Calculated properties

r²SCAN run on Ni2RuSi2 [I4/mmm, #139] finished: atomic volume = 12.2 A^3/atom
PBEsol run on CrCs4Te4 [I-42m, #121] finished: atomic volume = 46.5 A^3/atom
PBEsol run on In5CuPd4 [P3m1, #156], -2% biaxial strain in the (0001) plane finished: atomic volume = 17.8 A^3/atom
r²SCAN+rVV10 run on HfSi3C4 [Amm2, #38], Amm2 order finished: atomic volume = 11.7 A^3/atom
r²SCAN run on rubidium dibromoiodide [R-3m, #166], +2.4% uniaxial strain along [0001] finished: atomic volume = 54.6 A^3/atom
PBEsol run on tantalum [Pm-3n, #223] finished: atomic volume = 18.1 A^3/atom [lab value: Ta (P-421m): volume 18.41 Å³/atom (diffraction)]
PET-OMAD-S (machine-learned potential) run on AlZnRhIr [P4_222, #93] finished: atomic volume = 13.2 A^3/atom
PET-MAD-S 1.6 (machine-learned potential) run on PdAg2O2 [Immm, #71], +1% biaxial strain in the (010) plane finished: atomic volume = 13.9 A^3/atom [lab value: unstrained PdAg2O2 (Immm): volume 13.56 Å³/atom (diffraction)]
PET-OMat-S (machine-learned potential) run on NaLiSc2S4 [P3m1], at 8 GPa finished: atomic volume = 17.3 A^3/atom
HSE06 run on ZnAu2GeS4 [Pmn2_1, #31] finished: atomic volume = 22.6 A^3/atom
PBEsol run on AgNb3Ta2 [Cmmm, #65] finished: atomic volume = 17.4 A^3/atom
PET-OMat-S (machine-learned potential) run on NiCo3Fe4 [Pmmm, #47] finished: atomic volume = 11.5 A^3/atom
EAM (force field) run on Pt3Ni [P4/mmm], +0.8% uniaxial strain along [001] finished: atomic volume = 13.9 A^3/atom
r²SCAN run on GaAlK2Se4 [C2, #5], C2 order with 33% unlike pairs finished: atomic volume = 30.2 A^3/atom
MACE-MPA-0+D3(BJ) (machine-learned potential) run on S [P3221] finished: atomic volume = 25.7 A^3/atom [lab value: S (Fddd): volume 25.52 Å³/atom (diffraction)]
HSE06+D3 run on C22H12S4 [P-1, #2], at 2 GPa finished: atomic volume = 10.0 A^3/atom [lab value: C22H12S4 (P-1) at ambient pressure: volume 10.92 Å³/atom (93 K, diffraction)]